1. rhodium: PET-OMat-S (machine-learned potential) VRH shear modulus G 141.7 GPa, isotropic Young's modulus in the Voigt–Reuss–Hill (VRH) scheme 356.1 GPa, c11 389.1 GPa, c12 170.8 GPa, c44 168.8 GPa, ν (Hill average) 0.256; vs expt.: shear modulus 149 GPa, Young's modulus 378.54 GPa, C11 412.6 GPa (single crystal, 300 K), C12 193.5 GPa (single crystal, 300 K), C44 184 GPa (fcc, 300 K), Poisson's ratio 0.26 (fcc, 293 K)
2. In3Sn (space group P6_3/mmc): MACE-MPA-0 (machine-learned potential) VRH shear modulus G 1.63 GPa, isotropic Young's modulus in the Voigt–Reuss–Hill (VRH) scheme 4.82 GPa, c11 34.93 GPa, c12 33.24 GPa, c13 25.91 GPa, c33 47.36 GPa
3. Sc2TaNbN4O2 (space group Pm): MACE-MPA-0 (machine-learned potential) VRH shear modulus G 50.20 GPa, isotropic Young's modulus in the Voigt–Reuss–Hill (VRH) scheme 136.0 GPa, ν (Hill average) 0.354, polycrystalline longitudinal sound velocity 6.027 km s⁻¹, polycrystalline shear wave velocity 2.864 km s⁻¹, Debye temperature Θ_D from the average sound velocity 416.0 K
4. SnGe (space group P2_1): DFT (PBEsol) VRH shear modulus G 28.18 GPa, isotropic Young's modulus in the Voigt–Reuss–Hill (VRH) scheme 70.50 GPa, ν (Hill average) 0.251, Vickers hardness predicted by an empirical model 4.256 GPa, polycrystalline longitudinal sound velocity 3.648 km s⁻¹, polycrystalline shear wave velocity 2.104 km s⁻¹
5. Ti5Fe4Ni (space group P4/mmm): SevenNet-0 (machine-learned potential) VRH shear modulus G 26.30 GPa, isotropic Young's modulus in the Voigt–Reuss–Hill (VRH) scheme 75.44 GPa, c11 262.9 GPa, c12 152.3 GPa, c13 156.0 GPa, c33 258.4 GPa
6. Cu3AuS2 (space group R32): MACE-MPA-0 (machine-learned potential) VRH shear modulus G 4.43 GPa, isotropic Young's modulus in the Voigt–Reuss–Hill (VRH) scheme 12.69 GPa, c11 54.43 GPa, c12 41.28 GPa, c13 21.79 GPa, c33 31.02 GPa
7. Hf3Sn (space group Pm-3n), on the lattice of Nb3Sn: PET-MAD-S 1.6 (machine-learned potential) VRH shear modulus G 63.79 GPa, isotropic Young's modulus in the Voigt–Reuss–Hill (VRH) scheme 170.3 GPa, c11 307.3 GPa, c12 103.8 GPa, c44 46.23 GPa, ν (Hill average) 0.335
8. Na2BrI (space group P4/mmm): DFT (PBEsol) VRH shear modulus G 10.25 GPa, isotropic Young's modulus in the Voigt–Reuss–Hill (VRH) scheme 26.03 GPa, c11 32.12 GPa, c12 15.93 GPa, c13 8.31 GPa
9. lutetium fluoride (space group P6_3/m): DFT (r2SCAN) VRH shear modulus G 43.54 GPa, isotropic Young's modulus in the Voigt–Reuss–Hill (VRH) scheme 111.7 GPa, c11 115.9 GPa, c12 59.12 GPa, c13 60.77 GPa
10. Zr2CrWN4 (space group C2/m): SevenNet-l3i5 (machine-learned potential) VRH shear modulus G 47.70 GPa, isotropic Young's modulus in the Voigt–Reuss–Hill (VRH) scheme 133.0 GPa, ν (Hill average) 0.394, polycrystalline longitudinal sound velocity 5.477 km s⁻¹, polycrystalline shear wave velocity 2.291 km s⁻¹, Debye temperature Θ_D from the average sound velocity 348.7 K
11. MgCd5Se3Te3 (space group Pm): SevenNet-0 (machine-learned potential) VRH shear modulus G 11.01 GPa, isotropic Young's modulus in the Voigt–Reuss–Hill (VRH) scheme 30.05 GPa, ν (Hill average) 0.365, polycrystalline longitudinal sound velocity 3.179 km s⁻¹, polycrystalline shear wave velocity 1.464 km s⁻¹, Debye temperature Θ_D from the average sound velocity 153.9 K
12. Zn6IrPt (space group P4/mmm): SevenNet-l3i5 (machine-learned potential) VRH shear modulus G 26.40 GPa, isotropic Young's modulus in the Voigt–Reuss–Hill (VRH) scheme 74.54 GPa, c11 160.5 GPa, c12 138.5 GPa, c13 124.7 GPa, c33 172.5 GPa